DFT results

- thortveitite-type Lu2O7Si2, substitutional Se on the O site (Se_{O}) (site 3 of 3), 1/28 substitution: PBEsol (remark: doubtful: the cell isn't fully relaxed) calculated largest spacing between adjacent energy levels near the Fermi level 3.603 eV, calculated highest occupied to lowest unoccupied eigenvalue gap 3.603 eV [measured: undoped Lu2O7Si2 (C2/m): optical gap 7.15 eV (10 K, exciton peak in synchrotron VUV luminescence excitation)]
- Mg2O6SbSc (space group R3), neutral vacancy on the Sb sublattice (V_{Sb}), 40-site supercell: GW (G0W0@r2SCAN) calculated largest spacing between adjacent energy levels near the Fermi level 2.968 eV, calculated highest occupied to lowest unoccupied eigenvalue gap 1.167 eV